First-principles data

NaC (110) surface (I41/acd), 4.8 Å slab | PBEsol | calculated min. direct gap 3.837 eV
BiPO4 (001) surface (Cmcm), 7.2 Å slab | r2SCAN | calculated min. direct gap 4.630 eV
SiO2, (001) film, about 9 Å thick, with S for the outermost O | RPBE+D3 | calculated min. direct gap 3.232 eV
GeSb2Se2Te2 (R3m) | HSE03 | calculated min. direct gap 0.566 eV
MgAl2H8 (P-3m1), two-dimensional structure, 3 layers thick | HSEsol | calculated min. direct gap 5.983 eV
Cu2InAlO4 (C2/m), (010) surface, 7.7 Å film | HSE06 | calculated min. direct gap 1.288 eV
TaNbMo2O11 (R3m) | LDA | calculated min. direct gap 2.208 eV
In2Ga2AlAs5 (11-20) surface (R3m), 6.3 Å slab | HSEsol | calculated min. direct gap 1.194 eV
rutile TiO2 (001) surface, 8.8 Å slab | HSE06 | calculated min. direct gap 4.101 eV; vs experiment: bulk TiO2 (rutile, P42/mnm): smallest direct gap 3.2 eV
YOI (P4/nmm) | vdW-DF-C09 | calculated min. direct gap 3.552 eV
WMoS4 (Pm), two-dimensional structure, 2 layers thick | HSE06@PBE | calculated min. direct gap 2.229 eV; vs experiment: bulk WMoS4 (alloy, P63/mmc): smallest direct gap 1.92 eV (80 K, reflectance)
Pt4Se7Te (Cm), sheet, 1 layer | optB88-vdW | calculated min. direct gap 0.670 eV
InGaZnO4 (R3m), (11-20) surface, 5.0 Å film | PBE0+D4 (remark: doubtful: the cell's symmetry or starting geometry may have kept it from a lower structure) | calculated min. direct gap 3.339 eV; vs experiment: bulk InGaZnO4 (R-3m): band gap 3.27 eV (powder, optical gap)
trigonal SbI3, two-dimensional structure, 2 layers thick | HSE06 | calculated min. direct gap 2.717 eV; vs experiment: bulk SbI3 (R-3): band gap 2.3 eV
Sb2SeTe2 (Pm), two-dimensional structure, 3 layers thick | HSE06@PBE | calculated min. direct gap 0.423 eV; vs experiment: bulk Sb2SeTe2 (alloy, R-3m): band gap 0.24 eV (300 K, infrared transmission)
TlAlPAs (11-20) surface (P3m1), 8.2 Å slab | PBE0@PBE | calculated min. direct gap 2.409 eV
BiSbSe2Te (R3m) | SCAN | calculated min. direct gap 0.401 eV; vs experiment: BiSbSe2Te (alloy, R-3m): band gap 0.26 eV (5 K, onset of infrared transmittance)
CuPt-ordered Ga2PAs (11-20) surface, 5.9 Å slab | PBEsol+D3 | calculated min. direct gap 0.517 eV; vs experiment: GaP0.5As0.5 (alloy, F-43m): smallest direct gap 2.04 eV (polycrystal, 1e+17 carriers per cm³, 300 K, electroreflectance)
Sb2Se2Te (R3m), two-dimensional structure, number of layers: 1 | HSE06 | calculated min. direct gap 1.292 eV
InGa2SbAs2 (11-20) surface (P3m1), 8.6 Å slab | AM05 | calculated min. direct gap 0.985 eV
LiBiCl4 (C2/m), two-dimensional structure, 2 layers thick | LDA | calculated min. direct gap 2.811 eV
SnO2 (I-42d) | PBE+D3(BJ) | calculated min. direct gap 2.301 eV; vs experiment: SnO2 (rutile, P42/mnm): band gap 3.5 eV
InGaAlAs3, (010) slab, ~10 Å slab cut parallel to {100} of the tetragonal parent structure, with Sb occupying the outermost As sites | PBE+D3 | calculated min. direct gap 0.446 eV
matlockite-type SrFI, two-dimensional structure, 2 layers thick | HSE06 | calculated min. direct gap 5.572 eV